PET-OMAD-S (machine-learned potential) run on CsN3 (R-3m, No. 166) finished: average volume per atom = 27.0 Å³/atom
r2SCAN+D3(BJ)-ATM run on ScZn2SbO6 (R3), +3.6% uniaxial strain along [0001] finished: average volume per atom = 11.2 Å³/atom
PET-OMat-S (machine-learned potential) run on InGeSn4Te6 (C2/m, No. 12) finished: average volume per atom = 31.6 Å³/atom
HSE03 run on HfWGa4 (F-43m, No. 216) finished: average volume per atom = 15.8 Å³/atom
HISS run on Au3N (Pm-3m, No. 221) finished: average volume per atom = 19.4 Å³/atom
BLYP run on L12 TiRh3, uniaxially strained by +1.5% along [111] finished: average volume per atom = 15.1 Å³/atom; vs lab value: unstrained TiRh3 (Pm-3m): volume = 13.96 Å³/atom (diffraction)
SevenNet-0 (machine-learned potential) run on K2MgCl2I2 (I4/mmm, No. 139) finished: average volume per atom = 33.4 Å³/atom
r2SCAN run on Pb3GeSn2 (P3m1, No. 156) finished: average volume per atom = 36.4 Å³/atom